| Crystal | Space group | Case | Theory | Remark | Result | expt. |
|---|---|---|---|---|---|---|
| Mo4CuGeC2 | P-6m2, #187 | - | HSE06 | - | calculated band gap 0.0 eV | - |
| C2H7N3O2 | P-1, #2 | at 1 GPa | PET-OMAD-S+D3(BJ) (machine-learned potential) | - | volume 7 Å³/atom | C2H7N3O2 (P-1) at ambient pressure: volume 7.98 Å³/atom (293 K, diffraction) |
| scandium silver indium sulfide ScAg2InS4 | P2/m, #10 | on the lattice of ScAg2BiS4 | GGA-PBEsol | - | calculated band gap 0.0 eV | - |
| Al4B2N2As3P | P1, #1 | - | HSE06 | - | calculated band gap 0.9 eV | - |
| CsHI2 | I4/mcm | -1% uniaxial strain along [100] | LDA | - | volume 37 Å³/atom | - |
| HfZr2Co9 | R-3m | +2% biaxial strain in the (0001) plane, other dimensions held | r²SCAN | - | density of states within about 0.4 eV of the Fermi level 1.478 states/eV per atom; energy relative to the unstrained cell 16.27 meV/atom; mean in-plane stress, positive in tension 9.602 GPa | - |
| CrCd3 | Pm-3m | - | MACE-MPA-0 (machine-learned potential) | not the ground state | volume 20 Å³/atom | - |
| CaCoGa6 | P4/mmm | - | r²SCAN | - | density 6.115 g/cm³; mean distance to the nearest neighbour 2.531 Å; lattice constant a 4.130 Å; mean distance from the Co site to its 8 nearest neighbours 2.447 Å | - |
| TiNi6Si | P4/mmm | - | PET-OMat-S (machine-learned potential) | - | lowest optical phonon at the zone centre (negative if imaginary) 147.5 cm⁻¹ | - |
| indium vanadium oxide InVO4 | Cmcm, #63 | +3% biaxial strain in the (001) plane, other dimensions held | PET-MAD-S 1.6 (machine-learned potential) | - | energy relative to the unstrained cell 16.60 meV/atom; mean in-plane stress, positive in tension 6.233 GPa | - |
| C4H10O | P1, #1 | - | SCC-DFTB+LJ (tight binding) | - | mean electron effective mass 1.04 m_e | - |
| Sr-In-Bi compound Sr2InBi5 | I4/mmm, #139 | - | PBEsol+D3(BJ) | - | density of states within about 0.2 eV of the Fermi level 0.558 states/eV per atom | - |